DFT results

crystal	space group	system	functional	remark	result	measured
KLaTi2O6	Amm2	-	PBE	-	theoretical band gap 2.11 eV	-
MoReS2Te2	Imm2	(010) biaxial strain, ε = -1%	r2SCAN	-	volume 21.9 Å³ per atom	-
M'-type YTaO4	-	(001) biaxial strain, ε = -0.8%	PBE	-	lattice constant a 5.107 Å; lattice constant b 5.495 Å; lattice constant c 5.363 Å; density 7.414 g/cm³; mean distance to the nearest neighbour 1.988 Å; shortest distance from Ta to its first shell of neighbours 1.882 Å	YTaO4 (M' monoclinic, P2/c): density 7.55 g/cm³ (lightly doped phosphor); YTaO4 (P2/c): a = 5.109, c = 5.296 Å (powder, synchrotron X-ray diffraction, on the paper's own axes)
Ge2N2Te	-	atomically thin sheet	MACE-MPA-0 (machine-learned potential)	-	energy of formation 0.08 eV per atom	-
PtPdNi4	R-3m	-	EAM (force field)	-	lowest optical phonon at the zone centre (negative if imaginary) -80.28 cm⁻¹	-
FeSi-type RuSi	-	-	PBE	-	shear modulus (Hill average) 100.6 GPa; Young's modulus (Hill average) 259.9 GPa; elastic constant C11 294.1 GPa; elastic constant C12 164.8 GPa; elastic constant C44 135.3 GPa	-
WMoO6	P4cc	-	RPBE	doubtful: it includes the strain energy of another functional's geometry	energy of formation -1.88 eV per atom	-
NbWReS6	-	sheet, +2.4% biaxial strain in its plane	HSE06@PBE	-	electron affinity 4.43 eV	-
IrNi3Si4	Pm	-	GFN1-xTB (tight binding)	doubtful: it relaxed to a cell whose proportions differ from the given one's by over 8%	bulk modulus 111 GPa	-
CuSb2Au	Cmmm	-	PBE	without LO-TO splitting	top optical phonon 180 cm⁻¹	-
Ga4Al2N5As	P3m1	-	SevenNet-0 (machine-learned potential)	-	volume 13.1 Å³ per atom	-
wurtzite InAs	P63mc	-	PBEsol	-	density 5.587 g/cm³; mean distance to the nearest neighbour 2.634 Å; lattice constant a 4.296 Å; lattice constant c 7.058 Å; mean distance from the As site to its 4 nearest neighbours 2.636 Å	a = 4.274 Å (wurtzite); InAs (F-43m): density 5.66 g/cm³ (given as specific gravity)
BeSeO4	I-4	-	MACE-MPA-0 (machine-learned potential)	-	lowest optical phonon at the zone centre (negative if imaginary) 168.0 cm⁻¹	-
MgNi2O4	Fddd	cell parameters taken from MgMn2O4	PBE	doubtful: the gap is so narrow that the bands may be crossed or inverted	theoretical smallest direct gap 0.393 eV	-
MnPtAgGe	F-43m	-	PBE	-	density of states within about 0.2 eV of the Fermi level 0.334 states/eV per atom; mean Fermi velocity 6.174 10⁵ m/s; spin polarisation near the Fermi level 1.69 %; largest spin moment on one atom 4.125 μB	-
ZrVS4	P-3m1	(0001) biaxial strain, ε = -0.5%	PBE+D3(BJ)	-	lattice constant a 3.430 Å; lattice constant c 11.12 Å; density 3.963 g/cm³; mean distance to the nearest neighbour 2.457 Å; shortest distance from Zr to its first shell of neighbours 2.519 Å; longest distance from Zr to its first shell of neighbours 2.519 Å	-